Computed values

Ta3W6NbNi2 in Immm was studied in r2SCAN meta-GGA (remark: without LO-TO splitting), where its highest phonon wavenumber at q = 0 (without LO–TO splitting) equals 252 1/cm. C2BrNO in P-1 (at 1.5 GPa) was studied in r²SCAN+rVV10, where its calculated minimum direct band gap equals 3.098 eV. B20 manganese monogermanide was studied in optB86b-vdW, where its electronic density of states near the Fermi level (within about 0.2 eV) equals 0.498 states/eV per atom, its spin polarization around the Fermi energy equals -25.02 % and its maximum atom-resolved spin moment equals 2.156 μB. As measured, it has an ordered moment of 1.81 μB (B20, for Mn, neutron powder diffraction). Cu₄BaP₂ in #166 was studied in r2SCAN meta-GGA, where its lowest Γ-point phonon frequency excluding acoustic modes (imaginary reported as negative) equals 65.54 1/cm.